TlF2 in P6_3mc, #186 / r²SCAN / elastic shear modulus: 12 GPa / tensile modulus: 34 GPa
V36Au12C25 in P31m, #157 / r²SCAN / crystal density: 9.13 g cm⁻³ / energy above the lowest-energy combination of other phases: 27 meV atom⁻¹ / cohesive energy: 5.99 eV per atom / DOS at EF: 0.60 per eV per atom
Y11Bi4InS24 in P-1, #2 / HSE / formation energy per atom: -1.72 eV per atom
δ-HfN / r²SCAN / V/N: 11.6 Å^3/atom [observed: volume = 11.53 Å³/atom (diffraction)]
Co4SiSb2 in P6_3/mmc, #194, (0001) facet / r²SCAN / WF: 3.70 eV
Ag8PbMg16CdGa6S32 in P1, #1, (011) facet / r²SCAN (remark: may be polar) / surface energy: 0.59 J m⁻²
K2Si4O9 in P6_3/m, #176, (10-11) facet / r²SCAN / surface energy: 1.30 J m⁻²
WNiB2 in Cmcm, #63, (131) facet / r²SCAN / surface energy: 2.07 J m⁻²
TlCu2Se2 in I4/mmm, #139, (001) facet, different surface termination / r²SCAN / surface energy: 0.35 J m⁻²
CoPtH in P4/mmm, #123 / r²SCAN / bulk modulus K: 199 GPa
Ba4LaSbSe4 in I4/m / r²SCANh / magnetic moment per atom: 0.00 μ_B/atom
ZrGa2 in Imma, #74, (103) facet, slab: large / the study of adsorption in BEEF-vdW (on RPBE's structures) / Bayesian error estimate σ for the adsorption energy of hydrogen (BEEF-vdW): 0.07 eV
CsZrTe2 in R-3m, #166, (10-14) facet / r²SCAN+rVV10 / WF: 2.83 eV
Mn4Fe10Si4Bi5 in Cmmm, #65, face: (1 1 1) / a learned potential, on slabs that it relaxed and DFT didn't / ⟨γ⟩_Wulff (MLIP-relaxed slabs, not DFT-relaxed): 0.91 J m⁻² / area fraction of the dominant facet family in the Wulff shape (MLIP-relaxed slabs, no DFT relaxation): 34 % / flatness of the Wulff polyhedron based on surface slabs relaxed only with a machine-learned force field: 1.1 / Wulff shape elongation (MLIP-relaxed slabs, no DFT relaxation): 1.38 / ECS sphericity from MLFF-relaxed slabs without DFT relaxation: 0.89 / relative area of the {111} form in the equilibrium morphology (slabs optimised with a machine-learning force field, not by DFT): 9 %
BeIn15As15Se in R3m, #160 / HSEsol / magnetic moment per atom: 0.00 μ_B/atom
MgAl2Ta2WN6 in Cmcm, #63 / r²SCAN / calculated Eg (direct): 1.69 eV